Simulation summary

Compound, Space group, Case, Theory, Remark, Result, lab value
hcp Cu, P63/mmc, "(0001) surface, 6.3 Å film", GGA-PBE, doubtful, D(E) averaged from about 0.2 eV below to about 0.2 eV above EF 0.361 states/eV per atom, -
TiSnS2Se2, "P3m1, No. 156", "neutral Se vacancy (VSe) (site 1 of 2), 24-atom cell, from the pure elements", rev-vdW-DF2, doubtful: it includes the strain energy of another functional's geometry, formation energy E_f 2.72 eV, -
HfZrC2, R-3m, "(11-20) surface, 9.8 Å film", GGA-PBE, -, electron work function 3.41 eV, -
PtIr2PdGe2Si2, Pm, -, PW91, -, E_form -0.48 eV atom⁻¹, -
PdTeSe, P3m1, "(11-20) surface, 3.9 Å film", r²SCAN+rVV10, -, valence band maximum below the vacuum level 4.81 eV, -
bcc Fe, "Im-3m, No. 229", "Li at a substitutional site (LiFe), 6.25% Li", GGA-PBEsol, -, D(E) averaged from about 0.4 eV below to about 0.4 eV above EF 1.001 states/eV per atom; electron spin polarization in an energy window around EF 14.64 %; net magnetic moment of the simulation cell (spin only) 32.52 Bohr magnetons; max. atomic spin moment ms 2.277 Bohr magnetons, -
Si2CGe, P3m1, "(11-20) surface, 5.2 Å film", PET-OMAD-S (machine-learned potential), -, surface energy γ 0.73 J/m^2, -
LaI3, R-3, "sheet, 2 layers", r²SCAN+D3(BJ), -, calculated direct band gap 3.556 eV, -
InAlO3, R32, "Sn substituting for In, 1 in 8", MS2, -, calculated max. energy gap near EF 2.457 eV; calculated electronic gap between occupied and empty levels 0.000 eV, -
Sb4Se3Te3, -, "Bi substituting for Te (BiTe) (site 2 of 3) in a sheet, 16.7% Bi", r²SCAN+D3(BJ), doubtful, net magnetic moment of the simulation cell (spin only) 0.963 Bohr magnetons, -
MnS, R-3m, -, GGA-PBE, -, a-axis lattice constant 3.642 Å; lattice constant c 8.819 Å, -
SnGeO4, Cmmm, "Cr substituting for Ge, 1 in 4", PBE+U, -, net magnetic moment of the simulation cell (spin only) 2 Bohr magnetons; max. atomic spin moment ms 2.230 Bohr magnetons, -
zinc-blende AlN(110), -, 6.2 Å film, r²SCAN, -, E_vac − E_CBM 2.90 eV, AlN (P63mc): electron affinity 1.9 eV
Hf2ZrCN2, "P3m1, No. 156", "neutral Zr vacancy (VZr), 24-atom cell", BLYP, -, D(E) averaged from about 0.4 eV below to about 0.4 eV above EF 0.160 states/eV per atom, -
PaC2(001), "I4/mmm, No. 139", 12.2 Å film, r²SCAN+SOC, -, electron work function 4.46 eV, -
AuCuAl4(100), "I422, No. 97", 9.2 Å film, PET-OMat-S (machine-learned potential), -, surface energy γ 1.00 J/m^2, -
HfTiO4, "Cm, No. 8", "neutral O vacancy (VO) (next to 3 Ti), 36-atom cell, from the pure elements", SevenNet-0+D3(BJ) (machine-learned potential), -, formation energy E_f 4.83 eV, -
chalcopyrite LiInTe2, I-42d, "(110) surface, 9.2 Å film", rev-vdW-DF2, -, E_vac − E_CBM 4.16 eV, -
PtSeTe, P3m1, "sheet, 1 layer", PET-OMAD-S (machine-learned potential), doubtful: it includes the strain energy of another functional's geometry, E_form -0.28 eV atom⁻¹, -
InGaAlN3, "P21, No. 4", -, SevenNet-l3i5 (machine-learned potential), -, bulk elastic modulus 159 GPa, -
RbYS2(11-20), "R-3m, No. 166", 6.1 Å film, LAK, -, E_vac − E_CBM 2.13 eV, -
TaNbCN, "R3m, No. 160", -, GGA-PBEsol, -, a-axis lattice constant 3.125 Å; lattice constant c 15.37 Å, -
Li4SSe(11-20), "R-3m, No. 166", 10.4 Å film, revTPSS, doubtful: it includes the strain energy of another functional's geometry, surface energy γ 0.48 J/m^2, -
TaMn2Al, "Fm-3m, No. 225", -, LDA, doubtful: it includes the strain energy of another functional's geometry, E_form -0.30 eV atom⁻¹, -
Li2SnN2(11-20), "P-3m1, No. 164", 4.9 Å film, PET-MAD-S 1.6 (machine-learned potential), -, surface energy γ 1.63 J/m^2, -
hexagonal WO3(11-20), "P6/mmm, No. 191", 12.3 Å film, PET-OMat-S (machine-learned potential), -, surface energy γ 1.25 J/m^2, -
low quartz (SiO2), -, -, rigid-ion Morse (force field), -, volume per atom 12.7 Å^3/atom, "volume 12.58 Å³/atom (298 K, diffraction)"
CaCuP, "P63/mmc, No. 194", -, LDA, -, D(E) averaged from about 0.4 eV below to about 0.4 eV above EF 0.200 states/eV per atom, -
TaWS4, "P-6m2, No. 187", -, PBE+D3(BJ), -, a-axis lattice constant 3.228 Å; lattice constant c 12.02 Å, -
InGaS2, "R3m, No. 160", "two-dimensional (2D) nanosheet, 1 layer", HSE06@PBE, doubtful, E_vac − E_CBM 4.19 eV, -
Sn2GeSi, "Cm, No. 8", -, r²SCAN+rVV10, -, calculated band-gap energy 0.00 eV, -
Ge3SiO8, P2/m, "neutral Ge vacancy (site 1 of 2), 48-atom cell", GGA-PBE, -, mean outward relaxation of the nearest neighbours around the defect 0.070 Å; maximum displacement of a host atom from its unrelaxed position 0.101 Å, -